crystal, space group, functional, remark, result, measured
Ca₂ZnGe₃(0 1 1), "Fddd, No. 70", r2SCAN meta-GGA, -, work function 4.0 eV, -
Li₃Mg₅GeSb₃(0001), "R3m, No. 160", r2SCAN meta-GGA, -, surface energy 0.5 J/m2, -
Ho₂CTe(101̄7), "R3̄m, No. 166", r2SCAN+rVV10, -, work function 4.3 eV, -
RuC4O4F6, P-1, the RPA on the spins' coupling (on r2SCAN+U's orbitals), too small to rank the orders, lead of parallel spins by the RPA 0.0 meV per magnetic atom, -
chalcopyrite silver aluminium selenide, -, r2SCAN meta-GGA, -, volume 25 Å³/atom, volume 23.83 Å³/atom (diffraction)
Lu₃AlO₆(112̄0), "R3̄, No. 148", r2SCAN meta-GGA, -, surface energy 1.6 J/m2, -
Ag₂Ga₂Te₃S, "C2, No. 5", HSE06 hybrid DFT, -, calculated band gap 1.4 eV, -
Sr₂YOsO₆, "P2₁/c, No. 14", a study of an altermagnet's splitting in HSE06 (with r2SCAN's k-mesh correction), from a coarse k-mesh, mean altermagnetic splitting in HSE06 0.013 eV, -
Pb₇Bi₄Se₁₃, "C2/m, No. 12", r2SCAN+rVV10, -, shear modulus 21 GPa; Young's modulus 55 GPa, -
MnPt4Cu3, I4/mmm, r2SCAN meta-GGA, -, volume 14 Å³/atom, -
SiTe, Cmc21, diffusion Monte Carlo on cohesion (with LDA's fixed nodes), -, cohesive energy by diffusion Monte Carlo 3.644 eV per atom, -
PaZn₃(0001), "P6₃/mmc, No. 194", r2SCAN meta-GGA, -, work function 3.8 eV, -
Bi₂GeTe₄(0001), "R3̄m, No. 166", r2SCAN+rVV10, -, surface energy 0.1 J/m2, -
Cd₃Te₂S, "P3m1, No. 156", AMSET (on r2SCAN's bands), -, mobility of electrons in the cell 474.7 cm²/(V s); mobility of holes in the cell 92.6 cm²/(V s), -
MgWRu₂, "Fm3̄m, No. 225", r2SCAN meta-GGA, -, shear modulus 127 GPa; Young's modulus 326 GPa, -
NiVO₃, "P1̄, No. 2", r2SCAN+U, -, density 5.33 g/cm³; energy above competing phases 12 meV/atom, -